formula	symmetry	case	experiment	theory	remark	result
orthorhombic BaCu2Al3	#63	copper-site nickel, 1-in-8 replacement	-	HSE06	-	DOS within ~0.4 eV of EF 0.248 states/eV per atom
cubic IrPtSi(110)	#216	11.9 Å slab	-	r2SCAN	-	average nearest-neighbor distance ⟨dNN⟩ 2.417 Å; distance between the top and bottom atomic planes of the slab 9.925 Å; shortest nearest-neighbor distance 2.378 Å
monoclinic NbWO5	#15	-	-	HSE06	-	computed bandgap 0.00 eV
orthorhombic Au5Cu2Ni2	#44	-	-	SevenNet-0 (machine-learned potential)	-	arithmetic mean of the Voigt and Reuss shear moduli 18.19 GPa; VRH-averaged elastic modulus E 52.50 GPa; Γ-point frequency of the computational cell's topmost phonon branch 163.6 cm^-1; Au5Cu4–Au5Ni4 mixing energy (I4/mmm endmembers as reference) 9.058 meV per atom; Voigt-Reuss-Hill Poisson ratio ν_VRH 0.443; longitudinal wave velocity of the polycrystalline aggregate 3.445 km/s
monoclinic Ta11Nb	#12	neutral vacancy on the tantalum sublattice (site 3 of 5), Ta-rich environment, 36 atoms per supercell	-	HSE06	doubtful: it includes the strain energy of another functional's geometry	formation enthalpy 3.18 eV
cubic LaYPdCu	#216	copper-site nickel, 1-in-8 replacement	-	r2SCAN	-	DOS within ~0.4 eV of EF 0.702 states/eV per atom
tetragonal FeCoGa	#107	-	-	r2SCAN	doubtful	C44 96.00 GPa; Voigt-Reuss-Hill Poisson ratio ν_VRH 0.311; longitudinal wave velocity of the polycrystalline aggregate 5.315 km/s; polycrystalline transverse sound velocity 2.782 km/s; elastic Debye temperature θD 402.9 K
Ba5Au2O8	I4/mmm	Zn substituting for Au, 1 in 4	-	PBEsol	-	computed largest gap near EF 1.315 eV; computed energy separation between the highest filled and lowest empty states 0.000 eV
monoclinic MgAsTe2Br	#12	-	-	GAM	-	computed bandgap 0.22 eV
trigonal Hf7TiZn2Ge2C4	#156	intermediate pair	-	HSE06	doubtful: it includes the strain energy of another functional's geometry	defect–defect interaction energy (negative if attractive) -0.015 eV
tetragonal Zr4Ti7VMo4	#139	intermediate pair	-	r2SCAN	-	DOS within ~0.4 eV of EF 1.321 states/eV per atom; defect–defect interaction energy (negative if attractive) 0.008 eV
cubic NpAl2	#227	-	ordered moment = 1.5 μB (polycrystal, for Np, neutron diffraction)	PBEsol+SOC	-	DOS within ~0.4 eV of EF 1.784 states/eV per atom; maximum local spin moment 3.349 μB; max. abs. orbital moment on a single atom 2.702 μB
hcp Ba	P63/mmc	(10-10) surface, 7.5 Å film	-	TM	doubtful: it includes the strain energy of another functional's geometry	specific surface energy 0.46 J m⁻²
trigonal CaInVF6	#149	neutral neon interstitial, 27 atoms per supercell	-	PBEsol	-	cell spin magnetic moment 6 μB; maximum local spin moment 1.583 μB
monoclinic Ge6TeSe5(010)	#8	5.9 Å slab	-	rev-vdW-DF2	-	VBM depth below vacuum 5.34 eV
filled skutterudite EuFe4P12	-	neutral phosphorus antisite on the iron site, 34 atoms per supercell	-	r2SCAN	-	DOS within ~0.4 eV of EF 0.320 states/eV per atom; spin polarisation in the vicinity of the Fermi level 61.70 %; cell spin magnetic moment 13.04 μB; maximum local spin moment 6.354 μB
PbGe3STe2Se	Cm	-	-	LDA	-	CBM effective mass 0.22 mₑ
hexagonal CrIr2	#189	-	-	HSE06	-	DOS within ~0.2 eV of EF 0.725 states/eV per atom
orthorhombic V9Cu	#65	-	-	r2SCAN	-	DOS within ~0.2 eV of EF 1.313 states/eV per atom
tetragonal PtNi2Cu3Al6	#107	aluminum-site indium (next to 6 Al, 2 Cu, 4 Ni and 2 Pt), doped with 4.17% indium	-	PBEsol	-	a-axis lattice constant 4.187 Å; lattice parameter c 17.65 Å; avg. dopant–NN distance (14 neighbors) 2.799 Å; relative change in mean atomic volume 1.243 %
rhombohedral CaMgAu2(11-20)	#166	11.6 Å slab	-	HSE06	-	DOS within ~0.2 eV of EF 0.324 states/eV per atom
triclinic W2Mo13	#2	neutral vacancy on the molybdenum sublattice (site 6 of 7), Mo-rich environment, 30 atoms per supercell	-	PET-OMAD-S (machine-learned potential)	-	formation enthalpy 3.11 eV
A15 trichromium silicide	-	silicon-site palladium, 1-in-8 replacement	-	r2SCAN	-	DOS within ~0.4 eV of EF 0.676 states/eV per atom
monoclinic Ti2RhSi2(100)	#12	8.6 Å slab	-	vdW-DF2	-	specific surface energy 1.57 J m⁻²